Calculated properties

1. scandium silver vanadium sulfide Sc3Ag3VS8 (R-3m), with the lattice vectors of Sc3Ag3VSe8: PBEsol+DMFT calculated band-gap energy 0.00 eV
2. Hf2GeAs3 (P-4m2): r2SCAN+rVV10 formation energy -0.82 eV/atom
3. Hf2CrAg (P4/mmm): r2SCAN bulk modulus B_0 133 GPa
4. Ti-Mn-Pt-In compound TiMnPtIn (F-43m): WC (remark: doubtful) density of states within about 0.2 eV of the Fermi energy 1.340 states/eV per atom, mean magnitude of the group velocity on the Fermi surface 2.209 10⁵ m/s, spin polarisation in the vicinity of the Fermi level -56.20 %, largest local spin magnetic moment μ_spin 3.128 μ_B
5. K2CAs2 (I4/mmm): PET-MAD-S 1.6 (machine-learned potential) formation energy 0.02 eV/atom
6. Ga-Sn compound Ga3Sn2 (R-3m): HSE06 density of states within about 0.2 eV of the Fermi energy 0.404 states/eV per atom
7. hcp elemental ruthenium, uniaxially strained by +1.5% along [11-20]: HSEsol density of states within about 0.2 eV of the Fermi energy 0.604 states/eV per atom, mean magnitude of the group velocity on the Fermi surface 8.915 10⁵ m/s
8. ytterbium europium bismuth oxide Yb2Eu2Bi2O (I4/mmm): r2SCAN (remark: 4f moments left out) net magnetization 2.00 μB/atom
9. indium sulfide In3S4 (Fd-3m), uniaxially strained by +0.5% along [001]: BLYP density of states within about 0.4 eV of the Fermi energy 0.336 states/eV per atom
10. MoPt2Se5Te (Cm), uniaxially strained by -0.75% along [010]: PBE0 (remark: doubtful) calculated band-gap energy 1.02 eV
11. ErSBr (Pmmn): rVV10 (remark: doubtful) calculated band-gap energy 0.28 eV
12. InGa5AsBi5 (P3m1): PET-MAD-S 1.6 (machine-learned potential) V/N 31.4 Å3/atom
13. R-niobia (C2/m), +2% (010) biaxial strain: r2SCAN V/N 14.4 Å3/atom; vs lab value: unstrained Nb2O5 (C2/m): volume 14.64 Å³/atom (diffraction)
14. Al-W-Ru compound Al6W5Ru (Immm): PBEsol V/N 15.0 Å3/atom
15. ErAgTe2 (P-421m), at 2 GPa: r2SCAN net magnetization 0.75 μB/atom
16. Cu4Rh2NiAl7 (C2/m), on the lattice of Ru4Rh2NiAl7: r2SCAN+rVV10 density of states within about 0.4 eV of the Fermi energy 0.280 states/eV per atom